{"compound": "In2N", "space_group": "P6_3mc", "method": "HSE12", "theoretical E_gap [eV]": 0.00}
{"compound": "chalcopyrite InAuTe2", "method": "HISS+SOC", "remark": "doubtful: so small a gap may close between the k-points", "theoretical E_gap [eV]": 0.06}
{"compound": "NiRuMoNb", "space_group": "P-1", "method": "r2SCAN meta-GGA", "theoretical E_gap [eV]": 0.00}
{"compound": "PbMnSr2Te4", "space_group": "P2/m", "system": "on the lattice of Sr2CaPbTe4", "method": "PBEsol+DMFT", "theoretical E_gap [eV]": 2.30}
{"compound": "C54 TiSi2", "space_group": "Fddd", "system": "+1.6% biaxial strain in the (100) plane, other dimensions held", "method": "r2SCAN meta-GGA", "theoretical E_gap [eV]": 0.00, "experiment": "unstrained TiSi2 (Fddd): band gap 0 eV (a metal, no gap)"}
{"compound": "RuNb5CN5", "space_group": "P3m1", "method": "r2SCAN-L", "theoretical E_gap [eV]": 0.00}
{"compound": "ScZr2Ga6", "space_group": "P6/mmm", "method": "HSE06 hybrid DFT", "theoretical E_gap [eV]": 0.00}
{"compound": "SnZrTiSe6", "space_group": "R3", "system": "on the lattice of HfZrSnSe6", "method": "DFT (PBEsol)", "theoretical E_gap [eV]": 0.00}
{"compound": "CuNiSb2", "space_group": "P-3m1", "method": "rSCAN", "theoretical E_gap [eV]": 0.00}
{"compound": "cubic perovskite CaRbH3", "method": "DFT-LDA", "theoretical E_gap [eV]": 2.85}
{"compound": "ZnBeS2", "space_group": "Pmn2_1", "method": "DFT-LDA", "theoretical E_gap [eV]": 2.62}
{"compound": "IrRbS2", "space_group": "R-3m", "system": "on the lattice of CsIrS2", "method": "CAM-B3LYP", "theoretical E_gap [eV]": 5.18}
{"compound": "GaSeS", "space_group": "Pmna", "method": "DFT-LDA", "theoretical E_gap [eV]": 1.24}
{"compound": "CaSrGe2Se4", "space_group": "P2/m", "system": "+1.2% biaxial strain in the (001) plane", "method": "DD-r2SCANH", "theoretical E_gap [eV]": 2.06}
{"compound": "InAl4P4Sb", "space_group": "R3m", "method": "optB88-vdW", "theoretical E_gap [eV]": 0.42}
{"compound": "CdBaB2O5", "space_group": "C2", "method": "DFT (PBEsol)", "theoretical E_gap [eV]": 2.87}
{"compound": "L12 Ni3Pt", "space_group": "Pm-3m", "system": "+2% biaxial strain in the (110) plane, other dimensions held", "method": "DFT (PBEsol)", "theoretical E_gap [eV]": 0.00}
{"compound": "YBaTe2", "space_group": "P4/mmm", "method": "HSE06 hybrid DFT", "theoretical E_gap [eV]": 0.00}
{"compound": "Sr3CaS3O", "space_group": "P4/mmm", "method": "HSE06 hybrid DFT", "theoretical E_gap [eV]": 3.31}
{"compound": "Sr5Ga", "space_group": "P4/mmm", "method": "DFT-LDA", "theoretical E_gap [eV]": 0.00}
{"compound": "In3AlAs4", "space_group": "R3m", "method": "HSE06 hybrid DFT", "theoretical E_gap [eV]": 0.81}
{"compound": "MoHfGe2", "space_group": "Imm2", "method": "WC", "theoretical E_gap [eV]": 0.00}
{"compound": "GeSi7", "space_group": "P3m1", "system": "-1% biaxial strain in the (10-10) plane", "method": "GFN1-xTB (tight binding)", "theoretical E_gap [eV]": 0.27}
{"compound": "MgTiIrGa", "space_group": "F-43m", "system": "+2% uniaxial strain along [111]", "method": "HSE06 hybrid DFT", "theoretical E_gap [eV]": 1.55}
{"compound": "K2ZrTeO6", "space_group": "Fm-3m", "method": "HSE06 hybrid DFT", "theoretical E_gap [eV]": 4.11}
{"compound": "NbTa2Si2", "space_group": "P4/mbm", "method": "PBEsol+DMFT", "theoretical E_gap [eV]": 0.00}
{"compound": "Cu2AuAgCa2Si4", "space_group": "C222", "method": "r2SCAN+D3(BJ)", "theoretical E_gap [eV]": 0.00}
{"compound": "CoNi2AgAl4", "space_group": "P4/mmm", "method": "HISS+SOC", "theoretical E_gap [eV]": 0.00}
{"compound": "In2SrP2", "space_group": "R-3m", "method": "HSE06 hybrid DFT", "theoretical E_gap [eV]": 0.85}
{"compound": "Hf3Ge3N8", "space_group": "R-3m", "system": "+3% biaxial strain in the (11-20) plane", "method": "HSE06 hybrid DFT", "theoretical E_gap [eV]": 2.24}
{"compound": "VMg5O6", "space_group": "C2/m", "method": "r2SCAN+rVV10", "theoretical E_gap [eV]": 1.84}
{"compound": "K6O2S", "space_group": "P-31m", "system": "at 3 GPa", "method": "r2SCAN meta-GGA", "theoretical E_gap [eV]": 1.44}